DFT results

crystal, space group, case, theory, remark, result, experiment
Sb4O7, P-1, -, HSE06, -, V/N 15 Å³ per atom, -
CaIn2O4, Fd-3m, -3.6% biaxial strain in the (001) plane, PBEsol, without LO-TO splitting, highest Γ-point phonon frequency 594 cm⁻¹, -
ordered Bi2AsSe0.5S1.5, "Cm, #8", -, r²SCAN, -, V/N 27 Å³ per atom, -
ZnTe, P3m1, -, PET-OMat-S+D3(BJ) (machine-learned potential), -, V/N 28 Å³ per atom, ZnTe (F-43m): volume = 28.22 Å³/atom (diffraction)
Br2 Cl4 Cs2 Zr1, "C2/m, #12", -, HSE06, doubtful, orientationally averaged effective hole mass (harmonic average) 3.190 m_e, -
Al3 Mo1 Zr4, "I4/mmm, #139", -, r²SCAN, -, resistivity ρ at 300 K 73 uOhm cm, -
Ag1 Ti1, "Pmma, #51", -, PBEsol, without LO-TO splitting, highest Γ-point phonon frequency 232 cm⁻¹, -
Li4 Ni1 Zn3, "P4/mmm, #123", -, HSE06, -, theoretical E_g 0.0 eV, -
SrAuZn2Ge, I4mm, -, PBEsol, -, "ρλ perpendicular to the c-axis 16.59 10⁻¹⁶ Ω m²; bulk resistivity × MFP, c direction 12.55 10⁻¹⁶ Ω m²; Voigt-Reuss-Hill Poisson ratio ν_VRH 0.300; isotropic aggregate V_P 3.850 km/s; polycrystalline transverse sound velocity 2.057 km/s; Debye temperature (elastic) 252.1 K", -
Br1 C2 N1 O1, "P-1, #2", at 4.5 GPa, rVV10, -, V/N 15 Å³ per atom, -
ordered K0.5Na0.5CaClBr2, "Amm2, #38", -, PBEsol, -, ε(0) 8, -
Cr1 Ir8 Mo1, "P4/m, #83", -, BEEF-vdW, -, V/N 15 Å³ per atom, -